Computed values

copper indium gallium oxide Cu4In3GaO8 (P-3m1, #164) by MACE-MPA-0 (machine-learned potential) → compression modulus 118 GPa
CaF2 (Pnnm) by PBEsol → compression modulus 68 GPa; vs measured: CaF2 (Fm-3m): bulk modulus = 82.71 GPa (single crystal)
Sr-In-Al compound Sr5In4Al (P4/mmm, #123) by PBEsol → compression modulus 33 GPa
C15 HfZn2 (Fd-3m, #227) by RPBE → compression modulus 104 GPa
magnesium zinc oxide Mg2Zn3O5 (Imm2, #44) by MACE-MPA-0 (machine-learned potential) → compression modulus 125 GPa
In-Al-Bi compound InAl2Bi3 (I-4m2, #119) by PBE → compression modulus 36 GPa
Mg3GaP (Pm-3m) by RPBE → compression modulus 40 GPa
LiNbO3-type magnesium titanate by rigid-ion Morse (force field) → compression modulus 195 GPa; vs measured: MgTiO3 (R-3): bulk modulus = 161 GPa (single crystal, high-pressure single-crystal X-ray diffraction)
barium calcium tin oxide Ba2CaSn3O9 (P4/mmm, #123) by MACE-MPA-0 (machine-learned potential) → compression modulus 139 GPa
Mg2GeSnO6 (R3, #146) by SevenNet-0+D3(BJ) (machine-learned potential) → compression modulus 158 GPa
TaNb3As2Sb2 (Cm, #8) by MACE-MPA-0 (machine-learned potential) → compression modulus 160 GPa
WMo3S7Te (P3m1, #156) by MACE-MPA-0+D3(BJ) (machine-learned potential) → compression modulus 64 GPa
yttrium tantalum boride YTaB4 (Pmmm, #47) by PET-OMAD-S (machine-learned potential) → compression modulus 217 GPa
LaNbO3 (Pm-3m) by r2SCAN → compression modulus 200 GPa
lithium copper aluminum nitride Li2CuAlN2 (Pmn21, #31) by PET-MAD-S 1.6 (machine-learned potential) → compression modulus 122 GPa
InGa2Sb2As (Imm2, #44) by PET-OMat-S (machine-learned potential) → compression modulus 45 GPa
lead antimonide Pb3Sb (Pmmm, #47) by PBEsol → compression modulus 51 GPa
Na2Li2SSe (R3m, #160) by PBE → compression modulus 31 GPa
Ge3SiC2 (P3m1, #156) by GFN1-xTB (tight binding) → compression modulus 53 GPa
Zr3TiS4Se4 (P3m1, #156) by PET-MAD-S 1.6+D3(BJ) (machine-learned potential) → compression modulus 36 GPa
sodium cadmium germanide Na2CdGe (F-43m, #216) by PBE → compression modulus 29 GPa
Ti-Cu-Al compound TiCuAl4 (Cmme, #67) by PET-MAD-S 1.6 (machine-learned potential) → compression modulus 95 GPa
L12 Fe3Ni (Pm-3m) by SevenNet-l3i5 (machine-learned potential) → compression modulus 151 GPa
wurtzite indium arsenide by PET-OMat-S+D3(BJ) (machine-learned potential) → compression modulus 53 GPa; vs measured: InAs (F-43m): bulk modulus = 58 GPa